Q: What does DFT-PBE give for the (0001) surface of Zr3N2 (space group R-3c) (7.9 Å film) (remark: doubtful)?
A: The electronic density of states near the Fermi level (within about 0.2 eV) is 0.579 states/eV per atom.

Task: estimate the rVV10 result for orthorhombic WMo2NbSe8 (space group Pmm2, no. 25).
Answer: E_form -0.61 eV per atom

Q: What does PBEsol+D3 give for a 2D sheet of monoclinic BiSbTe3 (space group C2/m, no. 12) (1 layer)?
A: The reciprocal of the direction-averaged inverse hole effective mass is 0.688 m0.

Q: What does DFT-PBEsol give for a (010)-oriented surface of monoclinic Ge2ScSbTe5 (space group Cm, no. 8) (8.9 Å film)?
A: The calculated bandgap energy is 0.26 eV.

When AlSb (F-43m) is measured, the volume is 28.86 Å³/atom (diffraction).
Q: What does PET-OMat-S (machine-learned potential) give for zincblende aluminum antimonide?
A: The volume per atom is 30.2 A^3/atom.

Q: What does SevenNet-l3i5 (machine-learned potential) give for trigonal ZnCdMgO3 (space group P3m1, no. 156)?
A: The volume per atom is 11.1 A^3/atom.

Q: What does PET-OMat-S (machine-learned potential) give for tetragonal NiCuSrAs2 (space group I-4m2, no. 119)?
A: The volume per atom is 18.3 A^3/atom.

Task: estimate the DFT-PBE result for the neutral Al vacancy in D03 AlCu3 (32-atom cell, Al-rich).
Answer: energy of formation 1.79 eV

Task: estimate the DFT-r2SCAN result for the neutral S vacancy in a sheet of zirconium disulfide (under -0.75% of biaxial strain in its plane, 36-atom cell).
Answer: work function φ 5.12 eV

Task: estimate the DFT-PBEsol result for C substituting for Ge (next to 2 Si and 2 Sn) in SnSi3Ge4 (space group Pmm2) (1 in 16).
Answer: substitution energy 1.45 eV

Q: What does PET-OMat-S (machine-learned potential) give for monoclinic Ta3Ge5Si (space group C2, no. 5)?
A: The B0 is 155 GPa.

Experiment gives bulk SiO2 (P42/mnm) an optical gap of 8.75 eV (single crystal, 290 K, optical absorption threshold).
Task: estimate the HSE06@PBE result for a (110)-oriented surface of stishovite (silica) (15.0 Å film).
Answer: calculated minimum direct band gap 5.815 eV

In the lab, undoped MgGeO3 (Pbca) shows an optical gap of 5.68 eV (polycrystal, 295 K, diffuse reflectance).
Q: What does B3LYP give for the neutral Mg vacancy in monoclinic magnesium metagermanate (space group C2/m, no. 12) (30-atom cell)?
A: The calculated largest spacing between adjacent energy levels near the Fermi level is 2.817 eV, the calculated energy separation between the highest filled and lowest empty states is 1.031 eV, the total spin moment per cell is 2 μB and the largest on-site spin moment is 0.624 μB.

Q: What does DFT-PBEsol give for trigonal PbSi2GeSn2 (space group P3m1, no. 156)?
A: The volume per atom is 28.4 A^3/atom.

Q: What does DFT-r2SCAN give for PbCsBrCl2 perovskite (space group P4/mmm, no. 123) (remark: doubtful: the cell and its end members may not have kept one structure)?
A: The ΔH_mix relative to CsPbBr3 (Pm-3m) and CsPbCl3 (Pm-3m) is 1.946 meV per atom.

Q: What does DFT-PBEsol give for the (110) surface of MnFe (space group P4/mmm) (6.9 Å film) (remark: doubtful)?
A: The work function φ is 4.87 eV.